* monoclinic hafnium oxide: HSE06 E_f -3.64 eV/atom; vs observed: formation enthalpy = -1113 kJ/mol (monoclinic, 298 K)
* perovskite KMgF3 (Pm-3m): RPBE polycrystalline shear modulus G 37.3 GPa, tensile modulus (isotropic) 91.8 GPa, isotropic Poisson's ratio 0.230, C11 99.8 GPa, C12 35.1 GPa, C13 35.1 GPa; vs observed: shear modulus = 47 GPa (cubic perovskite), Poisson's ratio = 0.233 (cubic perovskite, 293 K, Hill average of single-crystal elastic constants, ultrasonic pulse), C11 = 138.5 GPa (298 K, ultrasonic pulse superposition), C12 = 43.6 GPa